formula & space group & system & expt. & theory & remark & result \\
\hline
InBNP & R3m & at p = 15 GPa & - & DFT-PBEsol & without LO-TO splitting & top zone-centre optical mode 1033 cm⁻¹ \\
CdHg$_3$S$_3$Se & R3m & - & - & PET-OMAD-S (machine-learned potential) & - & E$_{form}$ -0.30 eV atom⁻¹ \\
PbS & P2$_1$/m & at p = 3 GPa & PbS (Fm-3m) at ambient pressure: static permittivity = 172 (300 K) & DFT (r2SCAN) & doubtful & static ε$_r$ 30.5 \\
SiC & P4$_2$/mnm & - & SiC (R3m): volume = 10.33 Å³/atom (diffraction) & rev-vdW-DF2 & - & cell volume per atom 10.9 Å3/atom \\
AuRhF$_4$ & Cmmm & - & - & HSE06+D3(BJ) & without LO-TO splitting & top zone-centre optical mode 545 cm⁻¹ \\
ordered W$_{0.5}$Mo$_{0.5}$Rh$_3$ & P-6m2 & - & - & r2SCAN+SOC & - & density of states within about 0.2 eV of the Fermi energy 0.772 states/eV per atom \\
ZrNb4 & C2/m & - & - & HSEsol & - & lowest Γ-point phonon frequency excluding acoustic modes (imaginary reported as negative) -44.95 cm⁻¹ \\
NaCaAlH$_6$ & F-43m & - & - & hybrid DFT (HSE06) & - & calculated bandgap 3.21 eV \\
D022 TaAl$_3$ & I4/mmm & - & volume = 15.75 Å³/atom (293 K, diffraction) & PET-OMat-S (machine-learned potential) & - & cell volume per atom 16.0 Å3/atom \\
InGaZnO$_4$ & R3m & at p = 16 GPa & InGaZnO4 (amorphous): density = 5.9 g/cm³ (film, X-ray reflectivity) & DFT (r2SCAN) & - & cell parameter a 3.239 angstrom; unit-cell parameter c 25.14 angstrom; ρ 6.846 g/cm^3; mean nearest-neighbour distance 1.935 angstrom; shortest Zn–neighbor distance in the first coordination shell 1.914 angstrom; longest center-to-vertex distance in the Zn coordination polyhedron 1.944 angstrom \\
ZnMoO4 & P21/c & -1.5% biaxial strain in the (001) plane & - & DFT-PBEsol & - & elastic strain energy 0.654 meV atom⁻¹; half-trace of the in-plane stress tensor (compression negative) -0.228 GPa \\
NbS & P-6m2 & (10-10)-plane biaxial strain: -1% & - & SevenNet-0 (machine-learned potential) & - & elastic strain energy 3.272 meV atom⁻¹; half-trace of the in-plane stress tensor (compression negative) -3.270 GPa \\
Sn$_5$C & P3m1 & - & - & DFT (r2SCAN) & - & ρλ along the c-axis 88.20 10⁻¹⁶ Ω m² \\
ZrNi$_2$B$_2$ & I4/mmm & - & - & hybrid DFT (HSE06) & doubtful: it includes the strain energy of another functional's geometry & E$_{form}$ -0.62 eV atom⁻¹ \\
Mo$_6$CuAl & Pm-3 & - & - & PET-MAD-S 1.6 (machine-learned potential) & - & longitudinal sound speed in the polycrystalline material 6.134 km/s; polycrystalline transverse sound velocity 3.540 km/s; Debye temperature from elastic wave velocities 476.1 K \\
TaW$_2$MoCo$_2$ & Fmm2 & - & - & DFT (r2SCAN) & - & density of states within about 0.2 eV of the Fermi energy 0.824 states/eV per atom; Drude plasma energy ħω_p averaged over directions 3.120 eV; ρ$_{0λ}$ averaged over transport directions 13.71 10⁻¹⁶ Ω m² \\
Li2ZnAsS4 & I-42m & - & - & SG4 & doubtful: the average over energy may be far from the value at the Fermi level itself, and can even change the other way & density of states within about 0.2 eV of the Fermi energy 0.375 states/eV per atom \\
ZrNi$_2$Si$_2$ & I4/mmm & (001)-plane biaxial strain: -1.2% & - & DFT-PBEsol & without LO-TO splitting & top zone-centre optical mode 505 cm⁻¹ \\
Sc$_3$In$_2$GaN$_6$ & P3m1 & - & - & DFT-PBEsol & without LO-TO splitting & top zone-centre optical mode 663 cm⁻¹ \\
VPt$_2$Ag & P4/mmm & - & - & DFT-PBEsol & - & Debye temperature from elastic wave velocities 321.1 K \\
ZnSc2GeN4 & I-4 & - & - & r2SCAN0+SOC & - & calculated minimum direct band gap 5.167 eV \\
WTeSe$_4$ & P2/m & - & - & optB88-vdW & - & cell volume per atom 26.4 Å3/atom \\
LaAuCdSb$_2$ & P3m1 & - & - & DFT-PBEsol & - & bulk elastic modulus 56 GPa \\
Fr$_2$Cu$_2$TiTe$_4$ & C222 & - & - & PET-MAD-S 1.6+D3(BJ) (machine-learned potential) & - & E$_{form}$ -0.81 eV atom⁻¹ \\